First-principles data

[PBEsol] InGaAsSb (space group R3m), +1.5% uniaxial deformation along [112̄0]: energy difference ΔE with respect to the unstrained lattice = 1.420 meV per atom, σ (uniaxial, tension positive) = 1.093 GPa
[PBEsol] Rh3Pt (space group Imm2): average distance from each atom to its closest neighbor = 2.700 Å, unit-cell edge length a = 2.706 Å, unit cell dimension b = 8.867 Å, lattice parameter c = 4.687 Å, average distance from the Rh site to its 12 nearest neighbors = 2.708 Å
[PBE] L12 NbZn₃ (space group Pm3̄m): volume = 15.3 Å^3/atom [lab value: volume = 15.22 Å³/atom (diffraction)]
[r2SCAN] LaLuAl₂O₆ (space group I4̄2m), +3% isotropic strain within the (001) plane: energy difference ΔE with respect to the unstrained lattice = 18.32 meV per atom, average in-plane normal stress (+ tensile, − compressive) = 8.861 GPa
[PBE] lithium metahafnate (Li₂HfO₃) (space group C2/m) (remark: doubtful: it includes the strain energy of another functional's geometry): formation energy = -2.73 eV/atom [lab value: Li2HfO3 (monoclinic, C2/c): formation enthalpy = -1774 kJ/mol (298 K)]
[r2SCAN] FeCoNi2B4 (space group Pm) (remark: doubtful: it includes the strain energy of another functional's geometry): formation energy = -0.24 eV/atom
[PW91] cubic perovskite lead(II) titanate: theoretical Eg (direct) = 1.667 eV
[r2SCAN] Sc₃BAl₂N₆ (space group Amm2): effective mass of electrons = 0.78 m_e
[PBEsol] rock salt vanadium(III) nitride: formation energy = -1.21 eV/atom [lab value: formation enthalpy = -217.3 kJ/mol (B1)]
[MACE-MPA-0+D3(BJ) (machine-learned potential)] CSi₃O₈ (space group P3m1): min. optical phonon freq. at Γ (imag. as negative) = -210.5 1/cm
[MACE-MPA-0 (machine-learned potential)] PbSiCSn (space group P3m1): formation energy = 0.43 eV/atom
[PBE] TaNbCN (space group Pmm2): formation energy = -0.72 eV/atom
[r2SCAN+D3(BJ)] ScSbSe₂Te, isolated sheet: min. optical phonon freq. at Γ (imag. as negative) = 47.84 1/cm
[PET-OMat-S+D3(BJ) (machine-learned potential)] Ge5SiN8 (space group R-3m), +3% biaxial strain in the (0001) plane, other dimensions held: energy difference ΔE with respect to the unstrained lattice = 30.49 meV per atom, average in-plane normal stress (+ tensile, − compressive) = 15.55 GPa
[PBE] CuVOTe (space group P4/nmm), -0.5% isotropic strain within the (001) plane: theoretical band-gap energy = 0.00 eV
[PBE+D2] SbB₅P₆ (space group Amm2) (remark: doubtful: it includes the strain energy of another functional's geometry): formation energy = 0.45 eV/atom
[PBE+D4] In4P2AsSb (space group Pmm2), +2.25% uniaxial strain along [010]: energy difference ΔE with respect to the unstrained lattice = 2.739 meV per atom, σ (uniaxial, tension positive) = 1.424 GPa
[LDA] In4TeSeS2 (space group P3m1): B0 = 31 GPa
[PBEsol] rock salt tin antimonide, -1% uniaxial deformation along [001] (remark: without LO-TO splitting): highest-frequency Γ mode without LO–TO splitting = 104 1/cm
[HSE06] CsAuBr3 (space group C2/m), on the lattice of RbAuBr3: theoretical Eg (direct) = 1.338 eV [lab value: unstrained CsAuBr3 (I4/mmm): band gap = 1.6 eV (optical measurement)]
[PBE] InGa₂N₂As (space group I4̄m2): formation energy = -0.02 eV/atom
[HSE06@PBE] ZrSi2O6 (space group C222), at 8 GPa: theoretical band-gap energy = 6.72 eV
[rev-vdW-DF2] Ge₂STe (space group Cm) (remark: doubtful): directionally averaged hole effective mass (harmonic mean) = 0.221 m_e
[GFN1-xTB (tight binding)] NbW2HfSe8 (space group Pmm2) (remark: doubtful: it relaxed to a cell whose proportions differ from the given one's by over 8%): D(E) averaged from about 0.4 eV below to about 0.4 eV above EF = 0.609 states/eV per atom